With PET-OMat-S (machine-learned potential), we obtain for rhombohedral C2N3Ta5 (R-3m) (remark: without LO-TO splitting) a highest phonon wavenumber at q = 0 (without LO–TO splitting) of 612 cm⁻¹. With GFN1-xTB (tight binding), we obtain for orthorhombic GeSi2 (Imma) (at p = 3 GPa) (remark: without LO-TO splitting) a highest phonon wavenumber at q = 0 (without LO–TO splitting) of 469 cm⁻¹. Calculations on CuPt-ordered GaAlAs2 (R3m) with GFN1-xTB (tight binding) (remark: without LO-TO splitting) yield a highest phonon wavenumber at q = 0 (without LO–TO splitting) of 323 cm⁻¹. Calculations on rhombohedral Al2PSb (R3m) (under biaxial strain of -1% in the (10-10) plane) with PET-OMAD-S (machine-learned potential) (remark: without LO-TO splitting) yield a highest phonon wavenumber at q = 0 (without LO–TO splitting) of 419 cm⁻¹. Calculations on Li2NaPb (Fm-3m) with LDA (remark: without LO-TO splitting) yield a highest phonon wavenumber at q = 0 (without LO–TO splitting) of 301 cm⁻¹. With PET-OMat-S (machine-learned potential), we obtain for MnFePt2Ni4 (Pmm2) (remark: without LO-TO splitting) a highest phonon wavenumber at q = 0 (without LO–TO splitting) of 260 cm⁻¹. Calculations on Sr3Sb4 (Fdd2) with MACE-MPA-0 (machine-learned potential) (remark: without LO-TO splitting) yield a highest phonon wavenumber at q = 0 (without LO–TO splitting) of 142 cm⁻¹. Calculations on orthorhombic GeSiZr2 (Pmmm) (cell parameters taken from Ti2SiGe) with PBEsol (remark: without LO-TO splitting) yield a highest phonon wavenumber at q = 0 (without LO–TO splitting) of 427 cm⁻¹. With PBEsol, we obtain for Al2CS (R3m) (remark: without LO-TO splitting) a highest phonon wavenumber at q = 0 (without LO–TO splitting) of 730 cm⁻¹. Calculations on hexagonal cobalt monoselenide (P6_3/mmc) (at p = 3 GPa) with WC (remark: without LO-TO splitting) yield a highest phonon wavenumber at q = 0 (without LO–TO splitting) of 222 cm⁻¹. With r2SCAN, we obtain for wurtzite carborundum (under biaxial strain of +1.5% in the (0001) plane) (remark: without LO-TO splitting) a highest phonon wavenumber at q = 0 (without LO–TO splitting) of 832 cm⁻¹. Experimentally, unstrained SiC (3-layer polytype, F-43m) has a highest zone-centre phonon of 795 cm⁻¹ (Raman). Calculations on orthorhombic BrCl3K4 (Pmmm) with MACE-MPA-0 (machine-learned potential) (remark: without LO-TO splitting) yield a highest phonon wavenumber at q = 0 (without LO–TO splitting) of 180 cm⁻¹. With PBE, we obtain for trigonal CGeSn2 (P3m1) (remark: without LO-TO splitting) a highest phonon wavenumber at q = 0 (without LO–TO splitting) of 505 cm⁻¹. With PET-OMat-S+D3(BJ) (machine-learned potential), we obtain for WMo3S8 (Pmm2) (remark: without LO-TO splitting) a highest phonon wavenumber at q = 0 (without LO–TO splitting) of 460 cm⁻¹. With GFN1-xTB (tight binding), we obtain for rhombohedral PbSi6Sn (R3m) (cell parameters taken from SnGeSi6) (remark: without LO-TO splitting) a highest phonon wavenumber at q = 0 (without LO–TO splitting) of 469 cm⁻¹. Calculations on AuGaO2 (P3m1) with PBE (remark: without LO-TO splitting) yield a highest phonon wavenumber at q = 0 (without LO–TO splitting) of 657 cm⁻¹. Calculations on trigonal iridium(IV) selenide (P-3m1) (under biaxial strain of +2.4% in the (0001) plane) with PBE+D3(BJ) (remark: without LO-TO splitting) yield a highest phonon wavenumber at q = 0 (without LO–TO splitting) of 212 cm⁻¹. Calculations on trigonal AlGa2P3 (P3m1) (cell parameters taken from Ga2AlAs3) with PET-OMat-S (machine-learned potential) (remark: without LO-TO splitting) yield a highest phonon wavenumber at q = 0 (without LO–TO splitting) of 373 cm⁻¹. With PBE+D3(BJ), we obtain for orthorhombic BiO3Y (Pmm2) (remark: without LO-TO splitting) a highest phonon wavenumber at q = 0 (without LO–TO splitting) of 529 cm⁻¹. Calculations on 2H-CuGaO2 (P63/mmc) with PBEsol+D3(BJ) (remark: without LO-TO splitting) yield a highest phonon wavenumber at q = 0 (without LO–TO splitting) of 778 cm⁻¹. Experimentally, CuGaO2 (rhombohedral delafossite, R-3m) has a highest zone-centre phonon of 729 cm⁻¹ (Raman spectroscopy). With PET-OMat-S (machine-learned potential), we obtain for a sheet of ScTe3 (remark: without LO-TO splitting) a highest phonon wavenumber at q = 0 (without LO–TO splitting) of 222 cm⁻¹. With PBEsol, we obtain for trigonal Cd2SSe (P3m1) (remark: without LO-TO splitting) a highest phonon wavenumber at q = 0 (without LO–TO splitting) of 263 cm⁻¹. Calculations on tetragonal B2MnMo (I4_1md) with MACE-MPA-0 (machine-learned potential) (remark: without LO-TO splitting) yield a highest phonon wavenumber at q = 0 (without LO–TO splitting) of 740 cm⁻¹. Calculations on orthorhombic OOsSn (Pmn2_1) with PBEsol (remark: without LO-TO splitting) yield a highest phonon wavenumber at q = 0 (without LO–TO splitting) of 566 cm⁻¹.